Calculated properties

Crystal, Symmetry, System, Functional, Remark, Result, lab value
AlB₂N₃, "Cmc2₁, orthorhombic", +3% biaxial strain in the (001) plane, DFT (PBEsol), -, volume 7.5 Å^3/atom, -
MgPb3S4, C2/m, -, r2SCAN meta-GGA, -, heat of formation -0.90 eV per atom, -
NaSr₂CsCl₆, "R3, rhombohedral", -, PET-OMAD-S (machine-learned potential), -, C44 9.48 GPa; polycrystalline Poisson's ratio ν (Hill average) 0.342; polycrystalline P-wave velocity 3.294 km s⁻¹; transverse acoustic velocity vT in polycrystalline form 1.614 km s⁻¹; elastic Debye temperature θD 169.6 K, -
CaC₂N₂Se₂, "C2/c, monoclinic", +2.4% uniaxial strain along [010], PET-OMat-S (machine-learned potential), without LO-TO splitting, maximum zone-center phonon frequency (no LO-TO splitting) 2058 cm-1, -
ferroelectric LiTaO₃, -, -3% uniaxial strain along [0001], DFT (PBEsol), -, calculated band gap 3.85 eV, unstrained LiTaO3 (R3c): band gap 4.71 eV (UV absorption edge)
MnCu₄In, "F4̄3m, cubic", -, HSE06 hybrid DFT, -, calculated band gap 0.00 eV, -
Sn₂Ge₇CSi₂, "P1, triclinic", -, DFT (PBEsol), -, heat of formation 0.20 eV per atom, -
V2WMo, Fm-3m, -, DFT (PBEsol), -, electronic DOS in a window of about ±0.2 eV centered on the Fermi energy 0.733 states/eV per atom; average vF 6.179 10⁵ m/s, -
r-BN, -, -, GFN1-xTB (tight binding), -, volume 9.2 Å^3/atom, BN (F-43m): volume 5.91 Å³/atom (diffraction)
ErAuCu₄, "F4̄3m, cubic", +2.4% biaxial strain in the (001) plane, CHGNet 0.3.0 (machine-learned potential), -, ΔE vs. the undeformed cell 4.985 meV per atom; mean in-plane normal stress in the tension-positive convention 2.057 GPa, -
Cs₂PdF₆, "P3̄m1, trigonal", at 5 GPa, r2SCAN meta-GGA, -, volume 16.2 Å^3/atom, Cs2PdF6 (Fm-3m) at ambient pressure: volume 20.25 Å³/atom (diffraction)
Zn₂PtO₄, "Cmmm, orthorhombic", -, rMS-RPBEl, -, volume 11.8 Å^3/atom, -
MgZrPdAl, "F4̄3m, cubic", -, PET-OMat-S (machine-learned potential), -, G_VRH 37.05 GPa; VRH Young's modulus 98.81 GPa; C11 121.0 GPa; C12 87.93 GPa; C44 63.04 GPa; polycrystalline Poisson's ratio ν (Hill average) 0.334, -
MnPd₅P, "P4/mmm, tetragonal", -, HSE12, -, electronic DOS in a window of about ±0.2 eV centered on the Fermi energy 0.192 states/eV per atom; electron spin polarization in an energy window around EF 31.51 %; maximum local spin moment 4.581 Bohr magnetons, -
Zn₄Cu₄As₃P, "I4mm, tetragonal", -, HISS, -, electronic DOS in a window of about ±0.4 eV centered on the Fermi energy 0.168 states/eV per atom, -
Zr2RuIn, P4/mmm, at 4 GPa, DFT (PBEsol), -, lowest optical phonon frequency at Γ (imaginary shown as negative) 88.90 cm-1, -